DFT results

At the GW (G0W0@PBE) level, tetragonal PbTiO3 (P4mm) shows a calculated band gap of 3.49 eV.

According to DFT (PBEsol), Pd₆GeSi₂ (P6̄2m) (under biaxial strain of +3% in the (0001) plane, other dimensions fixed) has a calculated band gap of 0.00 eV.

At the DFT (r2SCAN) level, stannite-type SnZnCu₂S₄ (+1.6% axial strain along [001] at fixed cross-section) shows a calculated band gap of 0.32 eV.

According to GFN1-xTB (tight binding), a sheet of WMoS4 has a calculated band gap of 1.69 eV.

According to DFT (PBEsol), Cu₂SSe (P3m1) (biaxially strained by +1% in the (0001) plane) has a calculated band gap of 0.00 eV.

According to B3LYP, ScLuSi₂O₇ (C2) (biaxially strained by -0.8% in the (010) plane) has a calculated band gap of 7.00 eV.

At the hybrid DFT (HSE06) level, CrS₂ (chromium sulfide) (Fd3̄m) (initial structure: Fd-3m) shows a calculated band gap of 0.00 eV.

According to DFT-LDA, the Zn-Mn compound Zn₃Mn (Pm3̄m) (with the lattice vectors of Ni₃Mn) has a calculated band gap of 0.00 eV.

At the DFT (PBEsol) level, Fe3Mn4Pt (I4/mmm) shows a calculated band gap of 0.00 eV.

According to GW (G0W0@PBE), wurtzite AlN (P63mc) has a calculated band gap of 5.54 eV. Measurements on AlN (P63mc) find a band gap of 6.2 eV (adamantine, 300 K).

At the DFT (PBEsol) level, tetragonal HfO₂ (pressure: 12 GPa) shows a calculated band gap of 4.46 eV. As measured, HfO2 (phase not stated) at ambient pressure has a band gap of 5.8 eV (approximate).

At the DFT (PBEsol) level, K₂BiNbS₆ (potassium bismuth niobium sulfide) (P4/m) (pressure: 6 GPa) shows a calculated band gap of 0.00 eV.

At the GW (G0W0@PBE) level, O3-CoNaO₂ shows a calculated band gap of 1.74 eV.

According to DFT (r2SCAN), NaCu₃O₂ (sodium copper oxide) (R3̄m) (with the lattice vectors of InCu₃O₂) has a calculated band gap of 1.69 eV.

According to HSEsol, rock-salt BaTe has a calculated band gap of 2.12 eV.

At the r2SCAN+rVV10 level, PtPdSi (F-43m) (+1.5% biaxial strain in the (001) plane) shows a calculated band gap of 0.00 eV.

At the DFT (PBE) level, dwornikite (H₂NiSO₅) (-1% axial strain in the [001] direction) shows a calculated band gap of 1.34 eV.

At the optB88-vdW level, CoCdC₂S₆ (R3̄) shows a calculated band gap of 0.00 eV.

At the hybrid DFT (HSE06) level, TaVO₅ (tantalum vanadium oxide) (P2₁/m) (biaxially strained by +3.6% in the (001) plane) shows a calculated band gap of 3.14 eV.

According to DFT (PBEsol), ZnGeN₂ (P2₁/c) has a calculated band gap of 1.65 eV. Experimentally, ZnGeN2 (Pna21) has a band gap of 3.2 eV.

According to PBE+D3(BJ)+U, Hg4Se3S (P-43m) (on the lattice of Cd4Se3S) has a calculated band gap of 0.00 eV.

According to HSE06@PBE, Ta2O5 (Cmmm) has a calculated band gap of 3.94 eV. As measured, Ta2O5 (phase not stated) has a band gap of 3.9 eV.

According to DFT (PBE), Ge₃Si₃N₈ (C2) (biaxially strained by +4.5% in the (100) plane) has a calculated band gap of 2.56 eV.

At the DFT-LDA level, Ba₂HgZnO₄ (barium mercury zinc oxide) (P4/mmm) (under biaxial strain of +2% in the (001) plane, other dimensions fixed) (remark: doubtful: the gap is so narrow that the bands may be crossed or inverted) shows a calculated band gap of 0.05 eV.

At the GW (G0W0@PBE) level, InBN₂ (R3m) shows a calculated band gap of 1.65 eV.

According to TPSS, Sn₂SeTe (R3̄m) has a calculated band gap of 0.00 eV.

According to DFT (PBE), SrGeO₃ (R32) has a calculated band gap of 1.36 eV. Experimentally, SrGeO3 (cubic perovskite, Pm-3m) has a band gap of 2.8 eV.

According to HSE03, Ga10P8SbAs (Pm) has a calculated band gap of 0.96 eV.

At the AM05 level, In₂SiGeO₇ (Cm) shows a calculated band gap of 2.48 eV.

According to rSCAN, cubic GeSe has a calculated band gap of 0.00 eV. When GeSe (orthorhombic) is measured, the band gap is 1.2 eV (approximate value).

At the DFT-LDA level, bcc Cs shows a calculated band gap of 0.00 eV. Experimentally, it has a band gap of 0 eV (bcc, a metal, no gap).

According to GW (G0W0@PBEsol), SnSi₃O₈ (C2/m) has a calculated band gap of 5.33 eV.